Simulation summary

PET-MAD-S 1.6 (machine-learned potential) run on SnSi₃C₂Ge₂ (space group #8) (remark: doubtful: it relaxed to a cell whose proportions differ from the given one's by over 8%) finished: G_VRH = 48.50 GPa, aggregate Young's modulus Y (VRH) = 126.9 GPa
MACE-MPA-0 (machine-learned potential) run on Fe₉PtPd₂ (space group #123) finished: G_VRH = 41.88 GPa, aggregate Young's modulus Y (VRH) = 114.8 GPa, c11 = 168.5 GPa, c12 = 136.9 GPa, c13 = 138.6 GPa, c33 = 163.9 GPa
EAM (force field) run on Ag finished: G_VRH = 29.88 GPa, aggregate Young's modulus Y (VRH) = 81.82 GPa, c11 = 124.8 GPa, c12 = 93.85 GPa, c44 = 46.30 GPa, Poisson's ratio (Voigt–Reuss–Hill average) = 0.369; vs experimental value: shear modulus = 30.3 GPa (fcc), Young's modulus = 80 GPa (fcc), C11 = 120 GPa (fcc, single crystal, 298 K), C12 = 93 GPa (single crystal, 300 K), C44 = 46.1 GPa, Poisson's ratio = 0.37 (fcc)
PET-OMat-S+D3(BJ) (machine-learned potential) run on Na₅SrCaP₃ (space group #119) finished: G_VRH = 19.64 GPa, aggregate Young's modulus Y (VRH) = 48.12 GPa, c11 = 55.43 GPa, c12 = 20.60 GPa, c13 = 15.63 GPa, c33 = 49.07 GPa
GFN1-xTB (tight binding) run on Pb₆SeTe₅ (space group #10) finished: G_VRH = 48.90 GPa, aggregate Young's modulus Y (VRH) = 125.5 GPa, Poisson's ratio (Voigt–Reuss–Hill average) = 0.283, polycrystalline longitudinal sound velocity = 4.182 km/s, transverse acoustic velocity vT in polycrystalline form = 2.301 km/s, Debye temperature ΘD from the average sound velocity = 247.5 K
PBE run on h-ScN finished: G_VRH = 69.79 GPa, aggregate Young's modulus Y (VRH) = 182.9 GPa, transverse acoustic velocity vT in polycrystalline form = 4.401 km/s, Debye temperature ΘD from the average sound velocity = 614.1 K; vs experimental value: ScN (Fm-3m): Debye temperature = 721 K
MACE-MPA-0 (machine-learned potential) run on GdTiO₃ (space group #221) finished: G_VRH = 71.64 GPa, aggregate Young's modulus Y (VRH) = 193.0 GPa, c11 = 355.7 GPa, c12 = 137.2 GPa, c44 = 53.67 GPa, Poisson's ratio (Voigt–Reuss–Hill average) = 0.347
PET-OMAD-S (machine-learned potential) run on PbGe₁₁ (space group #156) finished: G_VRH = 31.25 GPa, aggregate Young's modulus Y (VRH) = 79.20 GPa, c11 = 100.0 GPa, c12 = 36.39 GPa, c13 = 29.70 GPa, c33 = 119.0 GPa
PBEsol run on ordered Cd₀.₂₅Zn₀.₇₅Te (space group #215) finished: G_VRH = 20.64 GPa, aggregate Young's modulus Y (VRH) = 54.10 GPa, c11 = 65.45 GPa, c12 = 38.68 GPa, c44 = 27.60 GPa
MACE-MPA-0 (machine-learned potential) run on La2Ag4TlCd (space group P4/mmm) finished: G_VRH = 13.25 GPa, aggregate Young's modulus Y (VRH) = 36.71 GPa, c11 = 72.54 GPa, c12 = 41.12 GPa, c13 = 46.48 GPa, c33 = 68.26 GPa
PET-OMAD-S (machine-learned potential) run on TiMo3N4 (space group C2/m) finished: G_VRH = 200.4 GPa, aggregate Young's modulus Y (VRH) = 497.5 GPa
PET-OMat-S (machine-learned potential) run on La₂Mg₁₇ (space group #166) finished: G_VRH = 24.37 GPa, aggregate Young's modulus Y (VRH) = 60.15 GPa, c11 = 72.77 GPa, c12 = 22.52 GPa, c13 = 18.02 GPa, c33 = 76.77 GPa
PET-OMat-S (machine-learned potential) run on PtNi₅Si₃ (space group #38) (remark: doubtful: it relaxed to a cell whose proportions differ from the given one's by over 8%) finished: G_VRH = 58.48 GPa, aggregate Young's modulus Y (VRH) = 159.0 GPa, Poisson's ratio (Voigt–Reuss–Hill average) = 0.359, polycrystalline longitudinal sound velocity = 5.496 km/s, transverse acoustic velocity vT in polycrystalline form = 2.576 km/s, Debye temperature ΘD from the average sound velocity = 377.2 K
PET-OMAD-S (machine-learned potential) run on K₂Zn₃P₂I₂ (space group #46) (remark: doubtful) finished: G_VRH = 6.10 GPa, aggregate Young's modulus Y (VRH) = 16.55 GPa, Poisson's ratio (Voigt–Reuss–Hill average) = 0.356, polycrystalline longitudinal sound velocity = 2.648 km/s, transverse acoustic velocity vT in polycrystalline form = 1.253 km/s, Debye temperature ΘD from the average sound velocity = 138.2 K
PET-OMat-S (machine-learned potential) run on Sc3AlGaN5 (space group Cm) finished: G_VRH = 106.8 GPa, aggregate Young's modulus Y (VRH) = 269.9 GPa, Poisson's ratio (Voigt–Reuss–Hill average) = 0.263, polycrystalline longitudinal sound velocity = 8.410 km/s, transverse acoustic velocity vT in polycrystalline form = 4.768 km/s, Debye temperature ΘD from the average sound velocity = 717.3 K
vdW-DF-cx run on NaCl-type SnSe finished: G_VRH = 30.22 GPa, aggregate Young's modulus Y (VRH) = 76.39 GPa, c11 = 141.1 GPa, c12 = 10.36 GPa, c44 = 16.97 GPa, Poisson's ratio (Voigt–Reuss–Hill average) = 0.264; vs experimental value: SnSe (Pnma): Young's modulus = 26.4 GPa (ultrasonic pulse echo), Poisson's ratio = 0.37 (ultrasonic pulse echo); SnSe (α, Pnma): shear modulus = 16 GPa